DFT results

formula & symmetry & system & theory & remark & result & measured \\
\hline
α-Ga$_2$O$_3$(0001) surface & R-3c & t$_{film}$ = 4.5 Å & PBEsol & - & avg. NN distance r$_{NN}$ 1.827 angstrom; film thickness (nucleus to nucleus) 2.783 angstrom; smallest interatomic separation 1.790 angstrom & - \\
SnZrSe$_2$S$_2$ & P2/m & 2D sheet, 1 layer thick & MACE-MPA-0 (machine-learned potential) & doubtful: it includes the strain energy of another functional's geometry & formation enthalpy -0.85 eV per atom & - \\
FeCo$_3$(111) surface & Pm-3m & t$_{film}$ = 6.0 Å & LDA & - & electron work function 4.27 eV & - \\
3C-SiC & F-43m & - & GFN1-xTB (tight binding) & - & ΔH$_{mix}$ from the Fd-3m end members C and Si 27.55 meV atom⁻¹ & - \\
orthorhombic Ti$_2$La$_2$O$_7$ & Cmc2$_1$ & neutral F in an interstitial position, 44 atoms per supercell & PBE0 & doubtful & calculated largest spacing between adjacent energy levels near the Fermi level 3.162 eV & undoped Ti2La2O7 (monoclinic perovskite, P21): band gap 3.8 eV \\
wurtzite GeC & P63mc & (10-10) surface, 8.4 Å film, hydrogen-capped & r2SCAN & - & ionization energy 4.54 eV & - \\
Ag$_3$Mg & I4/mmm & neutral Mg antisite on the Ag site (site 1 of 2), in the silver-rich limit, using a cell of 32 atoms & PBEsol & - & defect formation enthalpy ΔH$_f$ 0.57 eV & - \\
ordered InP$_{0.5}$Sb$_{0.5}$(11-20) surface & R3m & t$_{film}$ = 4.4 Å & PBEsol & - & avg. NN distance r$_{NN}$ 2.568 angstrom; film thickness (nucleus to nucleus) 3.164 angstrom; smallest interatomic separation 2.490 angstrom & - \\
Si$_5$C$_3$Ge$_2$(100) surface & C2 & t$_{film}$ = 15.3 Å & RPBE & - & ionization energy 4.49 eV & - \\
InSc$_2$ & - & (10-10) surface slab, ca. 9 Å thick, outermost scandium exchanged for yttrium & PBEsol & - & electron work function 3.31 eV & - \\
ZrHfC & Pmn2$_1$ & W dopant on a Hf site, substituted fraction x = 1/8 & r2SCAN+D3(BJ) & - & density of states within about 0.4 eV of the Fermi energy 0.522 states/eV per atom & - \\
orthorhombic MgGeN2 & Pna21 & (100) surface, 5.5 Å film & r2SCAN+D3(BJ)-ATM & - & calculated E$_{gap}$ 1.87 eV & MgGeN2 (Pna21): band gap 4.28 eV (film, optical transmittance) \\
PdCo$_3$(100) surface & Imm2 & t$_{film}$ = 7.7 Å & LDA & - & electron work function 4.43 eV & - \\
TiFeBiPbO$_6$ & Imm2 & - & PBEsol & - & cell volume per atom 13.1 Å3/atom & - \\
ordered Hf$_{0.5}$Ti$_{0.5}$Si$_2$(001) surface & P2/c & t$_{film}$ = 9.0 Å & PBEsol & - & surface energy per unit area 2.00 J/m² & - \\
ordered PbS$_{0.5}$Se$_{0.5}$(11-20) surface & R-3m & t$_{film}$ = 8.5 Å & PBEsol & - & avg. NN distance r$_{NN}$ 2.756 angstrom; film thickness (nucleus to nucleus) 6.311 angstrom; smallest interatomic separation 2.722 angstrom & - \\